Simulation summary

DFT (r2SCAN) gives NaLuTe2 (P63/mmc) a bulk modulus of 33 GPa. DFT (PBEsol) gives KAgPtF6 (P312) ((0001) biaxial strain, ε∥ = +2%, ε⊥ = 0) an onset of strong absorption (10 per μm) of 2.235 eV, a reflectance at 589 nm of 11.98 %, a refractive index at 589 nm of 2.053, an extinction coefficient at 589 nm of 0.097, a refractive index at 193 nm of 2.649 and an extinction coefficient at 193 nm of 0.165. SevenNet-0 (machine-learned potential) gives K2NaYCl6 (R-3) (-1.5% biaxial strain in the (0001) plane) an energy relative to the unstrained cell of 1.338 meV/atom and a mean in-plane stress, positive in tension of -0.486 GPa. DFT (r2SCAN) predicts that Mg4N2Se (Cmcm) has a formation energy of -0.98 eV/atom. SCAN+rVV10 gives Co5Ge (P-3m1) (under 10 GPa) a density of states within about 0.2 eV of the Fermi level of 0.748 states/eV per atom, a spin polarisation near the Fermi level of -57.12 % and a largest spin moment on one atom of 1.991 μB. DFT (PBEsol) gives B2SbAs (P-4m2) a hole mass (harmonic mean over directions) of 0.233 m_e, a shear modulus (Hill average) of 101.3 GPa, a Young's modulus (Hill average) of 237.5 GPa, an elastic constant C11 of 266.8 GPa and an elastic constant C12 of 25.54 GPa. TM predicts that NaScS2 (P63/mmc) has a volume of 20.0 Å³/atom. PET-OMAD-S (machine-learned potential) predicts that Al5BNP3As2 (Pm) has a bulk modulus of 92 GPa. rVV10 predicts that C6H3Cl3 (C2/c) has a calculated band gap of 3.44 eV. DFT (r2SCAN) predicts that Ti5WRu4 (P4/mmm) (at 8 GPa) has a lattice constant a of 3.044 Å, a lattice constant c of 15.41 Å, a density of 9.623 g/cm³, a mean distance to the nearest neighbour of 2.636 Å, a shortest distance from W to its first shell of neighbours of 2.695 Å and a longest distance from W to its first shell of neighbours of 3.165 Å. DFT (PBEsol) predicts that Sr3Hg2P4 (C2/m) ((010) biaxial strain, ε∥ = +3%, ε⊥ = 0) has an energy relative to the unstrained cell of 15.43 meV/atom and a mean in-plane stress, positive in tension of 3.283 GPa. DFT (PBEsol) gives Cd5HgS5Se (Cm) a formation energy of -0.53 eV/atom. mBEEF predicts that Pd9Ni2Au (P4/mmm) has a calculated band gap of 0.00 eV. MACE-MPA-0 (machine-learned potential) gives Co2PdFe4 (I4mm) an elastic constant C44 of 116.8 GPa, a Poisson's ratio (Hill average) of 0.306, a longitudinal speed of sound in a polycrystal of 5.778 km/s, a transverse speed of sound in a polycrystal of 3.054 km/s and an elastic Debye temperature of 439.8 K. hybrid DFT (HSE06) predicts that Sr3SiN3 (R-3) has a formation energy of -0.90 eV/atom. MACE-MPA-0 (machine-learned potential) gives Hf3Ir2PdZnIn2 (Amm2) a formation energy of -0.65 eV/atom. DFT (r2SCAN) gives NbV2Si (Ama2) a lattice constant a of 4.881 Å, a lattice constant b of 6.807 Å, a lattice constant c of 6.793 Å, a density of 6.560 g/cm³ and a mean distance to the nearest neighbour of 2.444 Å. DFT (r2SCAN) predicts that RbKNaAuF6 (F-43m) has a formation energy of -2.24 eV/atom. DD-RSH-CAM gives SeO2Cl2 (Fdd2) (under 8 GPa) a calculated band gap of 5.06 eV. GAM gives pyrochlore indium disilicate a volume of 9.9 Å³/atom. In the lab, In2Si2O7 (C2/m) shows a volume of 11.89 Å³/atom (300 K, diffraction). PET-OMat-S (machine-learned potential) predicts that Mg7S5Se2 (R-3m) has an elastic constant C44 of 46.74 GPa, a Poisson's ratio (Hill average) of 0.222, a longitudinal speed of sound in a polycrystal of 6.557 km/s, a transverse speed of sound in a polycrystal of 3.919 km/s and an elastic Debye temperature of 486.6 K. DFT (r2SCAN) predicts that TiW (P4/mmm) has a density of 12.10 g/cm³ and a mean distance to the nearest neighbour of 2.744 Å. PET-OMAD-S (machine-learned potential) gives Zn2SeTe (P3m1) a lowest optical phonon at the zone centre (negative if imaginary) of 21.94 cm⁻¹. DFT (PBEsol) predicts that Mg2AlBiO6 (R3) has a formation energy of -2.22 eV/atom. hybrid DFT (HSE06) predicts that LiRuPb2O6 (R3) (remark: doubtful: it includes the strain energy of another functional's geometry) has a formation energy of -1.08 eV/atom. EAM (force field) predicts that TiAl7 (Fm-3m) has a bulk modulus of 102 GPa. EV93 gives V2SSe3 (Pmm2) (on the lattice of Mo2SSe3) a magnetic moment of 0.33 μB/atom. mTASK predicts that ZrMo2Se8 (P-3m1) has a calculated band gap of 0.57 eV. DFT (r2SCAN) predicts that Ag2CdGeTe3S (Cm) (50% unlike-species pairs, Cm ordering) has a formation energy of -0.25 eV/atom. rVV10 predicts that C7H8S (P21) has a volume of 10.1 Å³/atom. hybrid DFT (HSE06) gives HfMn2Zn3 (P4/mmm) (remark: not the ground state) an elastic constant C13 of 71.27 GPa, an elastic constant C33 of 99.32 GPa, an elastic constant C44 of 83.07 GPa, a largest spin moment on one atom of 4.356 μB and a Poisson's ratio (Hill average) of 0.274. DFT (LDA) gives C2As2F12N2Te4 (P21/c) a calculated band gap of 1.63 eV.